Computed values

Q: What does HSE06@PBE give for Sn$_2$LaLiO$_6$ (space group Fm-3m)?
A: The calculated VBM–CBM gap is 3.13 eV.

Task: estimate the rev-vdW-DF2 result for TiMo3Se4Te4 (space group Pm) (+2.4% biaxial strain in the (001) plane).
Answer: calculated VBM–CBM gap 0.00 eV

Q: What does DFT-PBEsol give for wolframite-type ScTaO4 (space group P2/c) (+0.8% biaxial strain in the (100) plane)?
A: The calculated VBM–CBM gap is 4.07 eV.

Q: What does HSE06@PBE give for Sr$_2$SiCO$_6$ (space group R32) (biaxial ε$_∥$ = +1%, (0001) plane)?
A: The calculated VBM–CBM gap is 5.09 eV.

Q: What does HSEsol give for a two-dimensional (2D) nanosheet of SnO?
A: The calculated VBM–CBM gap is 3.89 eV.

Experiment gives Mg0.5Zn0.5O (alloy) a band gap of 4.5 eV (film, metastable solid solution).
Q: What does DFT-r2SCAN give for ordered Mg$_{0.5}$Zn$_{0.5}$O (space group Cm) (biaxial ε$_∥$ = -1%, (100) plane)?
A: The calculated VBM–CBM gap is 2.58 eV.

Task: estimate the DFT (LDA) result for VNCl (space group Cmmm) (at 6 GPa).
Answer: calculated VBM–CBM gap 0.00 eV

Q: What does DFT (LDA) give for Zr$_3$Si$_5$C$_8$ (space group P-4)?
A: The calculated VBM–CBM gap is 0.30 eV.

When unstrained MgGeO3 (Pbca) is measured, the optical gap is 5.68 eV (polycrystal, 295 K, diffuse reflectance).
Q: What does HSE06@PBE give for clinoenstatite-type MgGeO$_3$ (+1.2% strain applied along the [001] axis)?
A: The calculated VBM–CBM gap is 4.47 eV.

Q: What does DFT (LDA) give for Sn$_2$Ge$_5$Se$_7$ (space group C2/m) (-3% strain applied along the [001] axis)?
A: The calculated VBM–CBM gap is 0.00 eV.

Task: estimate the HSE06@PBE result for MoN$_2$ (space group P6$_3$/mmc).
Answer: calculated VBM–CBM gap 1.80 eV

In the lab, BN (hexagonal (α-BN), P63/mmc) shows a band gap of 6.0 eV (approximate).
Q: What does rev-vdW-DF2 give for w-BN?
A: The calculated VBM–CBM gap is 5.19 eV.

Q: What does DFT-PBE give for In$_3$Ag$_3$Sb$_2$ (space group Pmm2)?
A: The calculated VBM–CBM gap is 0.00 eV.

Task: estimate the WC result for Ni$_2$PtTiSi$_4$ (space group Pm) (at 5 GPa).
Answer: calculated VBM–CBM gap 0.00 eV

Q: What does DFT-PBEsol give for hexagonal NiSe (space group P6$_3$/mmc) (at 5 GPa)?
A: The calculated VBM–CBM gap is 0.00 eV.

Q: What does DFT-r2SCAN give for TaWMo2P4 (space group Pmm2) (+1.6% biaxial strain in the (001) plane, other dimensions held)?
A: The calculated VBM–CBM gap is 0.00 eV.

As measured, In0.5Ga0.5N (alloy, wurtzite, P63mc) has a band gap of 1.75 eV (film, 295 K, optical absorption).
Task: estimate the HSE06@PBE result for ordered In$_{0.5}$Ga$_{0.5}$N (space group P-4m2) (+2% strain applied along the [100] axis).
Answer: calculated VBM–CBM gap 1.07 eV

Q: What does DFT-HSE06 give for ordered Sc$_{0.5}$In$_{0.5}$N (space group P4/mmm)?
A: The calculated VBM–CBM gap is 1.65 eV.

Q: What does DFT-PBE give for Bi$_2$CuO$_6$ (space group P4$_2$/mnm)?
A: The calculated VBM–CBM gap is 0.00 eV.

Task: estimate the PBE0@PBE result for NaO (space group P-62m) (biaxial ε$_∥$ = -1.6%, (11-20) plane).
Answer: calculated VBM–CBM gap 4.65 eV

Q: What does HSE03 give for TiSiO$_4$ (space group Cmmm) (biaxial ε$_∥$ = -1.5%, (010) plane)?
A: The calculated VBM–CBM gap is 2.40 eV.

As measured, Pb0.5Sr0.5TiO3 (alloy) has an optical gap of 3.55 eV (film).
Task: estimate the DFT-r2SCAN result for Ti$_2$SrPbO$_6$ (space group P4mm) (in the unit cell of BaSrTi$_2$O$_6$).
Answer: calculated VBM–CBM gap 2.13 eV

Task: estimate the DFT-PBE result for Pt$_3$SSe$_5$ (space group R3) (biaxial ε$_∥$ = -1.5%, (0001) plane).
Answer: calculated VBM–CBM gap 0.00 eV

In the lab, InS (orthorhombic, Pnnm) shows a band gap of 1.9 eV.
Task: estimate the DFT (LDA) result for InS (space group C2/m).
Answer: calculated VBM–CBM gap 0.97 eV